DFT results

DFT-LDA gives GeHf$_{2}$C$_{2}$Sn (P3m1, no. 156) a calculated band gap of 0.00 eV.

GGA-PBE predicts that Co4NiSi10 (I4/mmm) (remark: doubtful: it includes the strain energy of another functional's geometry) has an enthalpy of formation of -0.45 eV per atom.

GGA-PBE predicts that Mg5ZnO6 (C2/m) (+1% biaxial strain in the (001) plane) has a volume of 9.8 Å³ per atom.

GGA-PBE predicts that ordered Si$_{0.5}$Ge$_{0.5}$O$_{2}$ (P2$_{1}$, no. 4) (remark: doubtful) has a mean nearest-neighbour distance of 1.646 Å.

GGA-PBEsol gives half-Heusler PdMnSb a volume of 19.1 Å³ per atom. In the lab, PdMnSb (F-43m) shows a volume of 20.16 Å³/atom (diffraction).

PET-OMat-S (machine-learned potential) predicts that TiCrN$_{2}$ (P$\bar{3}$m1, no. 164) (-1% biaxial strain in the (0001) plane) has a total energy per atom referenced to zero strain of 2.455 meV atom⁻¹ and a mean biaxial stress (tension positive) of -4.310 GPa.

PET-OMAD-S (machine-learned potential) gives KCd4P3 (R-3m) (+3% biaxial strain in the (0001) plane, other dimensions held) a total energy per atom referenced to zero strain of 15.95 meV atom⁻¹ and a mean biaxial stress (tension positive) of 3.327 GPa.

GGA-PBE predicts that CoNiSi$_{4}$ (P4/mmm, no. 123) (-3.6% biaxial strain in the (001) plane, other dimensions held) has a mean nearest-neighbour distance of 2.265 Å, a minimum first-shell coordination distance d$_{min}$ of Si of 2.261 Å and a distance from Si to its farthest first-shell neighbor of 2.741 Å.